First-principles data

* TaNbN [P4/nmm, No. 129]: PET-MAD-S 1.6 (machine-learned potential) Voigt–Reuss–Hill shear modulus 117.7 GPa, VRH-averaged elastic modulus E 304.3 GPa, elastic stiffness constant C11 413.3 GPa, elastic stiffness constant C12 212.3 GPa, elastic stiffness constant C13 152.0 GPa, elastic stiffness constant C33 356.2 GPa
* rock-salt SrS [Fm-3m]: PBE Voigt–Reuss–Hill shear modulus 32.81 GPa, VRH-averaged elastic modulus E 80.12 GPa, elastic stiffness constant C11 106.8 GPa, elastic stiffness constant C12 18.38 GPa, elastic stiffness constant C44 26.83 GPa
* Ni₂PCl [P3m1, No. 156]: PET-OMat-S (machine-learned potential) Voigt–Reuss–Hill shear modulus 16.81 GPa, VRH-averaged elastic modulus E 46.51 GPa, elastic stiffness constant C11 69.68 GPa, elastic stiffness constant C12 46.08 GPa, elastic stiffness constant C13 63.57 GPa, elastic stiffness constant C33 195.4 GPa
* wurtzite CdO: r2SCAN Voigt–Reuss–Hill shear modulus 15.38 GPa, VRH-averaged elastic modulus E 43.93 GPa, elastic stiffness constant C11 141.5 GPa, elastic stiffness constant C12 110.3 GPa, elastic stiffness constant C13 93.93 GPa
* PtMgO₂ [R-3m, No. 166]: SevenNet-l3i5 (machine-learned potential) Voigt–Reuss–Hill shear modulus 47.59 GPa, VRH-averaged elastic modulus E 127.9 GPa, elastic stiffness constant C11 143.7 GPa, elastic stiffness constant C12 73.71 GPa, elastic stiffness constant C13 112.6 GPa, elastic stiffness constant C33 592.5 GPa
* RbNbS₃ [Amm2, No. 38]: PBEsol Voigt–Reuss–Hill shear modulus 17.37 GPa, VRH-averaged elastic modulus E 45.68 GPa, ν_VRH 0.315, speed of sound (longitudinal, polycrystalline) 4.080 km/s, aggregate shear-wave velocity VS 2.119 km/s, elastic Debye temperature θD 246.2 K
* WZ AlAs: LDA Voigt–Reuss–Hill shear modulus 39.79 GPa, VRH-averaged elastic modulus E 101.5 GPa, elastic stiffness constant C11 134.3 GPa, elastic stiffness constant C12 52.84 GPa, elastic stiffness constant C13 37.87 GPa [experiment: AlAs (F-43m): shear modulus = 44 GPa, Young's modulus = 116 GPa]
* Si: PET-OMAD-S (machine-learned potential) Voigt–Reuss–Hill shear modulus 50.73 GPa, VRH-averaged elastic modulus E 127.6 GPa, total-energy difference E − E_C2/m -74.08 meV/atom, ν_VRH 0.258, Vickers hardness HV from an empirical formula 7.661 GPa, speed of sound (longitudinal, polycrystalline) 8.177 km/s [experiment: shear modulus = 65 GPa, Young's modulus = 170 GPa (single crystal, bulk value), Poisson's ratio = 0.22 (298 K), Vickers hardness = 12 GPa, longitudinal speed of sound = 9.04 km/s]